Calculated properties

SrTl2O2 (R-3m, #166), sheet, 1 monolayer by rVV10 -> computed smallest direct gap 2.244 eV
Al2PAs (I-42d) by HISS -> computed smallest direct gap 2.467 eV, hole mass (harmonic mean over directions) 0.310 m_e
Ra2TeF2 (I4/mmm, #139) by HSEsol -> computed smallest direct gap 3.145 eV
Sn3O4 (P21/c, #14), sheet, 2 ML by r²SCAN+D3(BJ) -> computed smallest direct gap 2.466 eV
LaPbO2Cl (P21/m, #11), (001) surface plane, 15.8 Å slab by DFT-r2SCAN -> computed smallest direct gap 3.501 eV
InTaO3 (C2/m, #12), (010) surface plane, 8.3 Å slab by DFT-r2SCAN -> computed smallest direct gap 2.231 eV
Sb4SSeTe4 (Cm) by LAK -> computed smallest direct gap 0.585 eV
RbMgSb (P4/nmm, #129), (100) surface plane, 17.0 Å slab by DFT-HSE06 -> computed smallest direct gap 1.496 eV
KCuSe (P63/mmc, #194) by DFT-HSE06 -> computed smallest direct gap 1.301 eV
Al2GeTe (I-42d), (110) surface, 10.5 Å film by DFT-HSE06 -> computed smallest direct gap 1.333 eV
Cs5HBr4 (I4/mmm, #139) by HISS+SOC -> computed smallest direct gap 4.261 eV, hole mass (harmonic mean over directions) 2.150 m_e
PbSnPo2 (R-3m, #166), (11-20) surface plane, 4.6 Å slab by HISS -> computed smallest direct gap 1.132 eV
K3BAs2 (C2/c), (110) surface, 6.3 Å film by DFT-r2SCAN -> computed smallest direct gap 1.779 eV
CdZn4S5 (Imm2, #44) by HSEsol -> computed smallest direct gap 2.751 eV; vs experiment: CdZn4S5 (alloy, F-43m): band gap 3.25 eV (film, 190 nm, optical absorption)
SrAu2SiSe4 (I222, #23), (010) surface plane, 19.3 Å slab by DFT-HSE06 -> computed smallest direct gap 2.047 eV
Ag2HgSiSe3Te (Cm, #8), (010) surface plane, 8.3 Å slab by HISS+SOC -> computed smallest direct gap 2.380 eV
AgCdGaTe3 (Cm), (010) surface, 8.9 Å film by DFT-HSE06 -> computed smallest direct gap 2.112 eV
AcScTeO6 (P312, #149), (11-20) surface plane, 10.7 Å slab by DFT-PBEsol -> computed smallest direct gap 2.295 eV
post-perovskite MgGeO3 (Cmcm, #63) by DFT-HSE06 -> computed smallest direct gap 4.819 eV; vs experiment: MgGeO3 (Pbca): optical gap 5.68 eV (polycrystal, 295 K, diffuse reflectance)
Ba2MgBi2 (Cmc21), (110) surface, 9.6 Å film by DFT-PBEsol -> computed smallest direct gap 0.634 eV
Ag2CdSiS4 (I-42m, #121) by HSE12 -> computed smallest direct gap 2.601 eV; vs experiment: Ag2CdSiS4 (Pmn21): band gap 2.56 eV (powder, diffuse reflectance)
GeSi4 (I41/amd, #141), (001) surface plane, film thickness: 13.7 Å, termination: H by LAK -> computed smallest direct gap 1.436 eV
ZrSnO4 (I-4m2, #119) by DFT-HSE06 -> computed smallest direct gap 5.359 eV
Sn2SiGe3 (I-4m2, #119), (100) surface plane, film thickness: 4.2 Å, termination: H by DFT-r2SCAN -> computed smallest direct gap 1.404 eV
MgBe2P2 (P-3m1, #164) by GW (G0W0@PBEsol) -> computed smallest direct gap 3.358 eV
Li3YAs2 (P-3m1) by HSEsol -> computed smallest direct gap 1.743 eV
MgCdZnSe3 (P63mc, #186), (10-10) surface plane, 3.6 Å slab by DFT-HSE06 -> computed smallest direct gap 3.076 eV
InAl4As4Sb (R3m, #160) by HISS -> computed smallest direct gap 1.688 eV, hole mass (harmonic mean over directions) 0.272 m_e
Ba2CaF6 (Immm), (010) surface, 8.9 Å film by optB88-vdW -> computed smallest direct gap 2.456 eV
Hf2PtSe4Te2 (Cm, #8), sheet, 1 monolayer by rVV10 -> computed smallest direct gap 0.363 eV
Ca2H3Br (P-3m1), (10-10) surface, 10.0 Å film by DFT-PBEsol -> computed smallest direct gap 1.768 eV
ZnBr2 (I-42d), (110) surface, 8.2 Å film by HSE12 -> computed smallest direct gap 4.913 eV